Pt5AlP (P4/mmm, no. 123); DFT (PBEsol); logarithmic mean energy of the phonons that couple: 10.4 meV; product of λ and the phonons' mean square energy: 42 meV²
ordered HfGeTe2.5Se0.5 (P3m1, no. 156); r²SCAN+rVV10; density: 6.95 g/cm³; energy above competing phases: 8 meV/atom; cohesive energy: 4.36 eV/atom; states at Fermi level: 0.16 per eV per atom
ThIr3P (I4mm, no. 107); r2SCAN meta-GGA; volume: 17.3 Å³ per atom
α-cristobalite germanium oxide (P4_12_12, no. 92), temperature: 300; Boltzmann equation in PET-MAD (on a structure that the potential relaxed and DFT didn't); mean lattice thermal conductivity at 300 K by the Boltzmann equation in a learned potential: 7.20 W/(m K); lattice thermal conductivity in its best direction at 300 K by the Boltzmann equation in a learned potential: 9.20 W/(m K); lattice thermal conductivity in its worst direction at 300 K by the Boltzmann equation in a learned potential: 6.20 W/(m K); ratio of the best direction's lattice thermal conductivity to the worst's at 300 K by the Boltzmann equation in a learned potential: 1.49; mean lattice thermal conductivity with one isotope of each element at 300 K by the Boltzmann equation in a learned potential: 7.30 W/(m K); mean width of the phonons, as a share of their frequency, at 300 K by the Boltzmann equation in a learned potential: 2.0 % [measured: GeO2 (P42/mnm): thermal conductivity = 52.9 W/(m K) (film, 1100 nm, along c, 300 K, time-domain thermoreflectance)]